{"compound": "tetragonal Ga₂Se₂Te", "space_group": "#109", "system": "-0.5% [001] uniaxial strain", "method": "PBEsol", "wavenumber of the lowest-lying optical phonon at the Brillouin zone centre (negative if imaginary) [cm⁻¹]": 38.85, "average high-frequency dielectric constant": 7.380, "long-wavelength refractive index n_∞ averaged over polarisation directions": 2.717, "optical anisotropy Δn (n_e − n_o)": -0.119}
{"compound": "Ba2YZrO6", "space_group": "C2/m", "system": "-1.2% biaxial strain in the (001) plane", "method": "r²SCAN", "theoretical band-gap energy [eV]": 0.00}
{"compound": "hexagonal Cu₂Si", "space_group": "#189", "method": "LDA", "theoretical band-gap energy [eV]": 0.00}
{"compound": "B1 aluminum nitride", "system": "-1.2% isotropic strain within the (001) plane", "method": "PBEsol", "remark": "without LO-TO splitting", "highest phonon wavenumber at q = 0 (without LO–TO splitting) [cm⁻¹]": 512, "lab value": "AlN (F-43m): highest zone-centre phonon = 646 cm⁻¹ (film, infrared spectroscopic ellipsometry)"}
{"compound": "hexagonal GaInZn₂Ti₂", "space_group": "#187", "method": "rVV10", "remark": "doubtful: it includes the strain energy of another functional's geometry", "formation energy per atom [eV per atom]": -0.14}
{"compound": "trigonal RhLiCs₂Br₆", "space_group": "#164", "method": "PBEsol", "V/N [A^3/atom]": 30.4}
{"compound": "Pb4SnS3Se2", "space_group": "Imm2", "system": "-2% biaxial strain in the (100) plane", "method": "SevenNet-l3i5 (machine-learned potential)", "V/N [A^3/atom]": 27.2}
{"compound": "ScGaAlN3", "space_group": "I4mm", "system": "+3% biaxial strain in the (110) plane", "method": "PBEsol", "wavenumber of the lowest-lying optical phonon at the Brillouin zone centre (negative if imaginary) [cm⁻¹]": -126.0}
{"compound": "tetragonal Fe₂BaSe₄", "space_group": "#87", "method": "r²SCAN", "remark": "not the ground state", "magnetic moment per atom [μB/atom]": 0.86}
{"compound": "cubic lithium hexafluorotantalate (LiTaF₆)", "space_group": "#225", "method": "PBEsol", "V/N [A^3/atom]": 15.1}
{"compound": "Hf4TiS6Se4", "space_group": "P3m1", "system": "-0.5% uniaxial strain along [1-100]", "method": "r²SCAN+D3(BJ)", "V/N [A^3/atom]": 22.8}
{"compound": "tetragonal GaAuBe₂Se₄", "space_group": "#121", "method": "PBEsol", "theoretical E_g (direct) [eV]": 1.110}
{"compound": "monoclinic WTiC", "space_group": "#8", "method": "r²SCAN", "electron-phonon mass enhancement parameter λ": 0.348, "mean free path of electrons at 300 K [nm]": 4.660}
{"compound": "MgLa2SiO6", "space_group": "I4/m", "method": "PBEsol", "hole eff. mass (directional harmonic avg.) [mₑ]": 1.429}
{"compound": "trigonal Cu₂MgSrAs₂", "space_group": "#164", "method": "PBEsol", "formation energy per atom [eV per atom]": -0.60}
{"compound": "rhombohedral RhKS₂", "space_group": "#166", "method": "MS2", "theoretical E_g (direct) [eV]": 1.805}
{"compound": "tetragonal vanadium monoxide (VO)", "space_group": "#129", "method": "optPBE-vdW", "density of states N(E) averaged over approximately E_F ± 0.2 eV [states/eV per atom]": 0.781, "⟨v_F⟩ [10⁵ m/s]": 3.340}
{"compound": "cubic PbSnSr₆NF", "space_group": "#216", "method": "evGW0@r²SCAN", "theoretical band-gap energy [eV]": 0.54}
{"compound": "monoclinic manganese tantalate (MnTa₂O₆)", "space_group": "#12", "method": "r²SCAN50", "magnetic moment per atom [μB/atom]": 0.56}
{"compound": "CsKRb2Mg4Bi4", "space_group": "I4mm", "method": "r²SCAN+D3(BJ)-ATM+SOC", "formation energy per atom [eV per atom]": -0.60}
{"compound": "tetragonal La₄Mg₆CaBa", "space_group": "#139", "method": "PBEsol", "K_0 [GPa]": 30}
{"compound": "monoclinic Ga₅Y₃O₄", "space_group": "#5", "method": "HSE06", "density of states N(E) averaged over approximately E_F ± 0.4 eV [states/eV per atom]": 0.229}
{"compound": "hexagonal SnInLi₆", "space_group": "#187", "system": "at the lattice parameters of Mg₆InSn", "method": "PBEsol", "300 K lattice-scattering resistivity in the basal plane [μΩ-cm]": 63.90, "ρ_ph(300 K) along c [μΩ-cm]": 45.68, "electron-phonon mass enhancement parameter λ": 0.907, "mean free path of electrons at 300 K [nm]": 3.327}
{"compound": "cubic CdO2", "space_group": "Pa-3", "system": "-3.6% biaxial strain in the (110) plane, other dimensions held", "method": "r²SCAN", "E(ε) − E(0) [meV atom⁻¹]": 30.84, "average in-plane stress (tensile positive) [GPa]": -11.89}
{"compound": "rhombohedral Ga₇P₂As₄Sb", "space_group": "#160", "method": "r²SCAN", "formation energy per atom [eV per atom]": -0.41}
{"compound": "In5Sb3As2", "space_group": "C2", "method": "r²SCAN+SOC", "V/N [A^3/atom]": 32.4}
{"compound": "monoclinic magnesium hexafluorotitanate (MgTiF₆)", "space_group": "#12", "method": "r²SCAN+D3(BJ)-ATM", "remark": "without LO-TO splitting", "highest phonon wavenumber at q = 0 (without LO–TO splitting) [cm⁻¹]": 673}
{"compound": "hexagonal PdBaAs", "space_group": "#187", "method": "rSCAN", "V/N [A^3/atom]": 26.4}
{"compound": "tetragonal Pt₅MgP", "space_group": "#123", "method": "r²SCAN", "wavenumber of the lowest-lying optical phonon at the Brillouin zone centre (negative if imaginary) [cm⁻¹]": 68.36}
{"compound": "Na3Hg2In3Te8", "space_group": "P-4", "method": "AM05", "conduction-band effective mass [mₑ]": 0.13}
{"compound": "trigonal Li₂CaSrP₂", "space_group": "#164", "method": "PET-MAD-S 1.6 (machine-learned potential)", "wavenumber of the lowest-lying optical phonon at the Brillouin zone centre (negative if imaginary) [cm⁻¹]": 111.2}
{"compound": "orthorhombic Zn₃Se₂Te", "space_group": "#44", "method": "GLLB-SC", "conduction-band effective mass [mₑ]": 0.10}